{"formula": "RbK4CuAs2", "sg": "R-3m, rhombohedral", "xc": "DFT (PBEsol)", "remark": "doubtful", "mean electronic relative permittivity": 6.507, "long-wavelength refractive index (mean over directions)": 2.551}
{"formula": "Y2ZnAl", "sg": "P4/mmm, tetragonal", "xc": "DFT-LDA", "density of states within about 0.2 eV of the Fermi level [states/eV per atom]": 0.609, "mean Fermi velocity [10⁵ m/s]": 3.251}
{"formula": "Rb3ErV2O8", "sg": "P-3m1, trigonal", "case": "biaxially strained by +2.4% in the (11-20) plane", "xc": "CHGNet 0.3.0 (machine-learned potential)", "remark": "not the ground state", "volume [Å³/atom]": 18.9}
{"formula": "BaMgF4", "sg": "Cmcm", "case": "+2% uniaxial strain along [010]", "xc": "HSE06 hybrid DFT", "calculated smallest direct gap [eV]": 9.152, "energy relative to the unstrained cell [meV/atom]": 0.890, "uniaxial stress, positive in tension [GPa]": 1.241, "expt.": "unstrained BaMgF4 (Cmc21): optical gap = 9.5 eV (absorption onset from transmission and excitation spectra)"}
{"formula": "Ir2InB", "sg": "Cmcm, orthorhombic", "case": "under uniaxial strain of +1% in the [010] direction, other dimensions fixed", "xc": "DFT (PBEsol)", "remark": "doubtful: the average over energy may be far from the value at the Fermi level itself, and can even change the other way", "density of states within about 0.2 eV of the Fermi level [states/eV per atom]": 0.316}
{"formula": "ScSe3", "sg": "Cmcm, orthorhombic", "case": "+1.2% [010] uniaxial strain", "xc": "SOGGA", "density of states within about 0.2 eV of the Fermi level [states/eV per atom]": 0.193}
{"formula": "ScPtCo2", "sg": "P4/mmm, tetragonal", "xc": "r2SCAN-L", "volume [Å³/atom]": 14.2}
{"formula": "Li5NI2", "sg": "Immm, orthorhombic", "xc": "DFT (PBEsol)", "shear modulus (Hill average) [GPa]": 13.87, "Young's modulus (Hill average) [GPa]": 35.21, "Poisson's ratio (Hill average)": 0.269, "longitudinal speed of sound in a polycrystal [km/s]": 3.713, "transverse speed of sound in a polycrystal [km/s]": 2.087}
{"formula": "6H-Ba3SrTa2O9", "xc": "HSE06 hybrid DFT", "lattice constant a [Å]": 6.076, "lattice constant c [Å]": 15.54, "density [g/cm³]": 6.720, "mean distance to the nearest neighbour [Å]": 2.138, "shortest distance from O to its first shell of neighbours [Å]": 1.893, "longest distance from O to its first shell of neighbours [Å]": 2.135, "expt.": "a = 6.078, c = 15.336 Å (diffraction)"}
{"formula": "GaO", "sg": "Imm2, orthorhombic", "xc": "HSE06 hybrid DFT", "volume [Å³/atom]": 15.5}
{"formula": "Zn2SnGeAsSb3", "sg": "P1, triclinic", "case": "at p = 1 GPa", "xc": "CHGNet 0.3.0 (machine-learned potential)", "volume [Å³/atom]": 28.3}
{"formula": "WAs", "sg": "Pnma, orthorhombic", "case": "(001) biaxial strain, ε∥ = +3%, ε⊥ = 0", "xc": "r2SCAN meta-GGA", "calculated band gap [eV]": 0.00}
{"formula": "BeAl2P2", "sg": "P63/mmc, hexagonal", "xc": "r2SCAN+D3(BJ)", "volume [Å³/atom]": 16.7}
{"formula": "IrCu11", "sg": "P-62m", "case": "on the lattice of IrCo11", "xc": "DFT (PBEsol)", "density of states within about 0.4 eV of the Fermi level [states/eV per atom]": 0.409}
{"formula": "NaRhF6", "sg": "R-3", "case": "+0.5% biaxial strain in the (0001) plane", "xc": "HSE06 hybrid DFT", "magnetic moment [μB/atom]": 0.25}
{"formula": "Ta4SnC2S", "sg": "P-6m2", "xc": "DFT (PBEsol)", "formation energy [eV/atom]": -0.63}